GGA-PBEsol gives ordered Sc₄.₅Al₁.₅N in P3̄m1, no. 164 ((0001) biaxial strain, ε = +3%) a volume of 19.0 Å³/atom.
GGA-PBEsol predicts that Ge₄SPoTe₂ in Fmm2, no. 42 ((001) biaxial strain, ε = +1.6%) has a theoretical electronic band gap of 0.00 eV.
HSE predicts that Ni₂Al₃ in I4/mmm, no. 139 (+2.4% uniaxial strain parallel to [100]) has a DOS within ~0.2 eV of E_F of 0.188 states/eV per atom.
SevenNet-l3i5 (machine-learned potential) gives Fe₄Pd₃Ni in I4/mmm, no. 139 ((001) biaxial strain, ε = +0.8%) a volume of 13.5 Å³/atom.
HSE predicts that FePt₂ in I4₁/amd, no. 141 (without spin polarization) has a volume of 13.7 Å³/atom.
When unstrained Ta3N5 (Cmcm) is measured, the volume is 12.82 Å³/atom (diffraction). r²SCAN gives anosovite-type tritantalum pentanitride (+3% uniaxial strain parallel to [100]) a volume of 13.0 Å³/atom.
GGA-PBEsol predicts that ScMnPt₂ in P4/mmm, no. 123 has a stiffness matrix element C12 of 126.5 GPa, a stiffness matrix element C13 of 146.5 GPa, a stiffness matrix element C33 of 288.7 GPa, a stiffness matrix element C44 of 99.97 GPa, a highest spin magnetic moment among all atomic sites of 3.553 μB and an orbital magnetic moment of the most magnetic element of 0.038 μB.
DD-r2SCANH gives Mg₂CuGaSe₄ in I4̄, no. 82 (at 6 gigapascals) a theoretical electronic band gap of 2.87 eV.
GGA-PBEsol predicts that Pb₄CGe₃ in P3m1, no. 156 has an E_f of 0.60 eV/atom.
DD-r2SCANH gives TlGaF₆ in R3̄, no. 148 a theoretical minimum direct band gap of 7.331 eV.
GGA-PBEsol predicts that Au2AgCu2Sn2 in C2/m (remark: doubtful) has a DOS within ~0.2 eV of E_F of 0.328 states/eV per atom.
GGA-PBEsol gives Li6TaBiO8 in Fmm2 (-2% uniaxial strain along [010]) a m_e* of 0.98 mₑ.
DFT-LDA predicts that MgIrAgIn in P4̄2m, no. 111 has a DOS within ~0.4 eV of E_F of 0.363 states/eV per atom.
HSE12s gives GdSbO₄ in P2/c, no. 13 (remark: doubtful) a harmonic mean of the directional hole effective masses of 1.716 mₑ.
r²SCAN predicts that copper niobium sulfide in I4̄2m, no. 121 (using the Cu₃NbSe₄ cell parameters) has a compression modulus of 34 GPa.
EAM (force field) predicts that TaTiAl₁₀ in R3̄, no. 148 ((112̄0) biaxial strain, ε = -0.5%) (remark: doubtful: it relaxed to a cell whose proportions differ from the given one's by over 8%) has a ΔE vs. the undeformed cell of 0.222 meV atom⁻¹ and a direction-averaged in-plane stress σ_ip (positive for tension) of -0.435 GPa.